Computed values

Q: What does G₀W₀@r²SCAN give for LiHgCl3 (No. 119) (start: r²SCAN)?
A: The minimum direct gap from r²SCAN-based G₀W₀ is 4.93 eV and the difference between the direct and fundamental band gaps (G0W0 from r2SCAN) is 0.99 eV.

Q: What does G₀W₀@r²SCAN give for CdS2O7 (P212121) (start: r²SCAN)?
A: The minimum direct gap from r²SCAN-based G₀W₀ is 7.86 eV and the difference between the direct and fundamental band gaps (G0W0 from r2SCAN) is 0.00 eV.

Q: What does G₀W₀@r²SCAN give for lithium metasilicate (No. 36)?
A: The minimum direct gap from r²SCAN-based G₀W₀ is 9.35 eV and the difference between the direct and fundamental band gaps (G0W0 from r2SCAN) is 0.36 eV.

Task: estimate the G₀W₀@r²SCAN result for Fr5Pb2F9 (No. 155) (start: r²SCAN).
Answer: minimum direct gap from r²SCAN-based G₀W₀ 5.69 eV and difference between the direct and fundamental band gaps (G0W0 from r2SCAN) 0.00 eV

Task: estimate the G₀W₀@r²SCAN result for lithium carbonate (No. 36) (start: r²SCAN).
Answer: minimum direct gap from r²SCAN-based G₀W₀ 9.65 eV and difference between the direct and fundamental band gaps (G0W0 from r2SCAN) 0.24 eV
Experiment gives Li2CO3 (C2/c) an optical gap of 7.5 eV (roughly, between 7.1 and 7.6 eV by the onset's assumed shape, at 295 K, by reflection electron energy loss spectroscopy).

Q: What does G₀W₀@r²SCAN give for Cs2Zn3S4 (No. 21)?
A: The minimum direct gap from r²SCAN-based G₀W₀ is 4.25 eV and the difference between the direct and fundamental band gaps (G0W0 from r2SCAN) is 0.00 eV.

Task: estimate the G₀W₀@r²SCAN result for rubidium beryllium phosphate (No. 33).
Answer: minimum direct gap from r²SCAN-based G₀W₀ 8.72 eV and difference between the direct and fundamental band gaps (G0W0 from r2SCAN) 0.00 eV

Q: What does G₀W₀@r²SCAN give for B2 cesium chloride?
A: The minimum direct gap from r²SCAN-based G₀W₀ is 8.40 eV and the difference between the direct and fundamental band gaps (G0W0 from r2SCAN) is 0.00 eV.
As measured, it has a band gap of 8.3 eV (CsCl type, mostly low-temperature values).

Task: estimate the G₀W₀@r²SCAN result for Hf2SnO6 (Pbcn) (start: r²SCAN).
Answer: minimum direct gap from r²SCAN-based G₀W₀ 6.11 eV and difference between the direct and fundamental band gaps (G0W0 from r2SCAN) 0.00 eV

Task: estimate the G₀W₀@r²SCAN result for Cs2KCoF6 (No. 225).
Answer: minimum direct gap from r²SCAN-based G₀W₀ 5.71 eV and difference between the direct and fundamental band gaps (G0W0 from r2SCAN) 0.00 eV

Task: estimate the G₀W₀@r²SCAN result for Na4ZnO3 (No. 2) (start: r²SCAN).
Answer: minimum direct gap from r²SCAN-based G₀W₀ 3.82 eV and difference between the direct and fundamental band gaps (G0W0 from r2SCAN) 0.00 eV

Task: estimate the G₀W₀@r²SCAN result for LiTiPtGa (No. 216) (start: r²SCAN).
Answer: minimum direct gap from r²SCAN-based G₀W₀ 1.82 eV and difference between the direct and fundamental band gaps (G0W0 from r2SCAN) 0.45 eV

Q: What does G₀W₀@r²SCAN give for Sr2PH (No. 166)?
A: The minimum direct gap from r²SCAN-based G₀W₀ is 2.55 eV and the difference between the direct and fundamental band gaps (G0W0 from r2SCAN) is 0.10 eV.

Task: estimate the G₀W₀@r²SCAN result for CsAlSeI2 (No. 71) (start: r²SCAN).
Answer: minimum direct gap from r²SCAN-based G₀W₀ 5.10 eV and difference between the direct and fundamental band gaps (G0W0 from r2SCAN) 0.00 eV

Task: estimate the G₀W₀@r²SCAN result for Cs2HgSnPo4 (No. 121) (start: r²SCAN).
Answer: minimum direct gap from r²SCAN-based G₀W₀ 1.59 eV and difference between the direct and fundamental band gaps (G0W0 from r2SCAN) 0.45 eV

Q: What does G₀W₀@r²SCAN give for lithium hafnate (No. 15)?
A: The minimum direct gap from r²SCAN-based G₀W₀ is 6.93 eV and the difference between the direct and fundamental band gaps (G0W0 from r2SCAN) is 0.07 eV.

Q: What does G₀W₀@r²SCAN give for IrSbTe (No. 198) (start: r²SCAN)?
A: The minimum direct gap from r²SCAN-based G₀W₀ is 1.55 eV and the difference between the direct and fundamental band gaps (G0W0 from r2SCAN) is 0.48 eV.

Q: What does G₀W₀@r²SCAN give for tetragonal lithium metaborate?
A: The minimum direct gap from r²SCAN-based G₀W₀ is 10.92 eV and the difference between the direct and fundamental band gaps (G0W0 from r2SCAN) is 0.09 eV.
In the lab, LiBO2 (P21/c) shows an optical gap of 7.56 eV (vacuum-UV transmission cutoff).

Q: What does G₀W₀@r²SCAN give for BAsH2 (No. 198) (start: r²SCAN)?
A: The minimum direct gap from r²SCAN-based G₀W₀ is 4.80 eV and the difference between the direct and fundamental band gaps (G0W0 from r2SCAN) is 0.00 eV.

Task: estimate the G₀W₀@r²SCAN result for TlInSi2Se6 (No. 1) (start: r²SCAN).
Answer: minimum direct gap from r²SCAN-based G₀W₀ 3.68 eV and difference between the direct and fundamental band gaps (G0W0 from r2SCAN) 0.08 eV

Task: estimate the G₀W₀@r²SCAN result for SnP2Se6 (No. 5).
Answer: minimum direct gap from r²SCAN-based G₀W₀ 1.70 eV and difference between the direct and fundamental band gaps (G0W0 from r2SCAN) 0.26 eV

Task: estimate the G₀W₀@r²SCAN result for LiCaP (Pnma) (start: r²SCAN).
Answer: minimum direct gap from r²SCAN-based G₀W₀ 2.59 eV and difference between the direct and fundamental band gaps (G0W0 from r2SCAN) 0.00 eV

Q: What does G₀W₀@r²SCAN give for Ba2MgF6 (No. 225)?
A: The minimum direct gap from r²SCAN-based G₀W₀ is 10.93 eV and the difference between the direct and fundamental band gaps (G0W0 from r2SCAN) is 0.00 eV.

Q: What does G₀W₀@r²SCAN give for TlPb2ScS4 (No. 65) (start: r²SCAN)?
A: The minimum direct gap from r²SCAN-based G₀W₀ is 1.96 eV and the difference between the direct and fundamental band gaps (G0W0 from r2SCAN) is 0.80 eV.